Computed values

Formula	Space group	expt.	Method	Result
monoclinic Cr$_{2}$MnTe$_{6}$	C2/m	-	r2SCAN+rVV10	μ_Mn 3.52 μ_B; μ_Cr 2.98 μ_B
monoclinic AsF$_{6}$FeK	C2	-	r2SCAN+U	μ_Fe 3.36 μ_B
monoclinic Ca$_{3}$N$_{6}$Pu$_{2}$Y	C2/m	-	r2SCAN	μ_Pu 3.40 μ_B
elpasolite CrF$_{6}$H$_{8}$N$_{2}$Na	-	-	r2SCAN+U	μ_Cr 2.39 μ_B
hexagonal Fe$_{3}$Ta$_{4}$	P6/mmm	-	r2SCAN	μ_Fe 2.09 μ_B
Hf3Mn2Ir	P4/mmm	-	r2SCAN	μ_Mn 0.63 μ_B; μ_Ir -0.03 μ_B
cubic Co$_{3}$Mn	Fm$\bar{3}$m	Co0.75Mn0.25 (alloy, Fm-3m): ordered moment 0.21 μB (for Mn, average moment)	r2SCAN	μ_Mn 3.36 μ_B
Y2HfCo9	R-3m	-	r2SCAN	μ_Y -0.28 μ_B; μ_Hf -0.39 μ_B
tetragonal CoGaIr$_{2}$	P4/mmm	-	r2SCAN	μ_Ir 0.41 μ_B; μ_Co 2.25 μ_B
cubic Mg$_{2}$NSr$_{6}$	Fm$\bar{3}$m	-	r2SCAN	μ_Mg 0.04 μ_B
trigonal Br$_{6}$CsTlW	P$\bar{3}$1c	-	r2SCAN+U+rVV10	μ_W 1.42 μ_B
tetragonal FePd$_{6}$Y	P4/mmm	-	r2SCAN	μ_Y -0.03 μ_B; μ_Fe 3.61 μ_B